DFT results

IrNiCuAl3 (P4mm), neutral antisite Al on the Ir sublattice (AlIr), 24-site supercell | DFT-PBE | maximum change in position of a host atom 0.095 Å
MnP-type PtGe | DFT-PBEsol | density of states N(E) averaged over approximately EF ± 0.4 eV 0.269 states/eV per atom
WRuO4 (010) (Cmmm), 13.7-Å-thick slab | vdW-DF-C09 | work function Φ 5.38 eV
Ga3Al2Sb5 (100) (Imm2), 4.3-Å-thick slab | hybrid DFT (HSE06) | IP 5.40 eV
Cs2NiF6 (110) (Fm-3m), 12.5-Å-thick slab | DFT-PBEsol | computed smallest direct gap 1.407 eV
GeSn2N4 (010) (P21/m), 6.6-Å-thick slab | vdW-DF-cx | electron affinity 5.29 eV
ZrTiSi2 (010) (Pmn21), 13.5-Å-thick slab | DFT (r2SCAN) | surface energy 2.54 J/m²
K2PdCl4 (P4/mmm), Ba incorporated on the K sublattice (BaK), 1-in-8 doping, with +0.75% equibiaxial strain parallel to (001) | hybrid DFT (HSE06) (remark: doubtful) | computed maximum gap around the Fermi energy 2.215 eV | total magnetization of the cell 1 μ_B [measured: undoped K2PdCl4 (P4/mmm): optical gap = 1.83 eV (single crystal, 8 K, optical absorption)]
GaS, Te incorporated on the S sublattice (TeS) in a sheet, 1 out of 18 | DFT-PBE (remark: doubtful) | electron affinity 3.88 eV
graphite (C) (P63/mmc), nanosheet, number of layers: 1 | DFT (LDA) | cleavage energy 0.15 J/m²
In2NP (P3m1) | DFT-PBE | heat of formation 0.10 eV per atom
CdZnTe2 (110) (I-42d), 8.9-Å-thick slab | PBE+D4 | electron affinity 3.18 eV
Fe5Ni (010) (Cmmm), 3.9-Å-thick slab | DFT-PBEsol | density of states N(E) averaged over approximately EF ± 0.2 eV 1.167 states/eV per atom | degree of spin polarisation around EF -55.55 % | maximum spin magnetic moment on a single atom 2.702 μ_B
InGaAlSbAs2 (Pm) | DFT-PBEsol | heat of formation -0.20 eV per atom
HgZnS2 (Cm), Br incorporated on the S sublattice (BrS) (site 3 of 6), 1 out of 18 | TPSS | computed maximum gap around the Fermi energy 0.551 eV | computed highest occupied to lowest unoccupied eigenvalue gap 0.000 eV
K2SbNbO6 (Pmm2), neutral K vacancy (VK), 40-atom supercell, referenced to the pure elements | DFT-PBEsol | formation energy E_f 4.53 eV
NiFe, (001) thin film, film thickness ~9 Å, {110}-oriented with respect to the parent cubic axes | DFT (LDA) | net magnetization 1.67 Bohr magnetons per atom
MoP (P-6m2), (11-20) surface, 8.0 Å film | DFT-PBE (remark: doubtful: it includes the strain energy of another functional's geometry) | surface energy 2.48 J/m²
ScAl3N4 (Pm-3m) | PET-OMAD-S (machine-learned potential) | heat of formation -1.42 eV per atom
Mg2SiGeO6 (R3) | revPBE+D3 | electron effective mass m* 0.41 mₑ
Tl3SbS3 (R3m), Te incorporated on the S sublattice (TeS), 1 out of 12 | DFT-PBEsol | substitutional energy 0.55 eV
WP2 (P-6m2) | DFT-PBE | K0 148 GPa [measured: WP2 (Cmc21): bulk modulus = 234 GPa (equation-of-state fit to compression data)]
WS2 (P63/mmc), nanosheet, number of layers: 1 | PBE+D3(BJ) | heat of formation -0.87 eV per atom
Al5P4As (Imm2), (100) surface, 5.8 Å film | DFT-PBEsol | electron affinity 5.23 eV
NbMoS4 (P-3m1) | PBE+D3(BJ) (remark: doubtful) | density of states N(E) averaged over approximately EF ± 0.4 eV 0.351 states/eV per atom
Sc2InN3 (Immm), C incorporated on the N sublattice (CN) (site 1 of 2), biaxially strained by +2.4% in the (001) plane ({110} in cubic notation), substituted fraction 1/15 | DFT-PBEsol | a-axis lattice constant 3.297 Å | unit-cell parameter b 4.648 Å | lattice parameter c 9.452 Å | ⟨d⟩ from the doped site to its 6 NNs 2.296 Å | relative change in volume per atom -0.077 %
HfZr2CN2 (Imm2) | DFT-PBE | density of states N(E) averaged over approximately EF ± 0.4 eV 0.279 states/eV per atom
Al3P2As (P3m1) | HSE06@PBE | computed energy band gap 2.03 eV
Ti3Si3N8 (P-6), Al incorporated on the Ti sublattice (AlTi), 1 out of 6 | DFT (LDA) | computed maximum gap around the Fermi energy 1.832 eV | computed highest occupied to lowest unoccupied eigenvalue gap 0.000 eV
LaYO3 (10-10) (R32), 5.2-Å-thick slab | WC | electron affinity 1.25 eV
Li4Cl3Br (010) (C2/m), 5.5-Å-thick slab | DFT-PBEsol | IP 6.15 eV
ZnH2O2, neutral H vacancy (VH) in a sheet, 35-site supercell | DFT-PBE | total magnetization of the cell 1 μ_B | maximum spin magnetic moment on a single atom 0.550 μ_B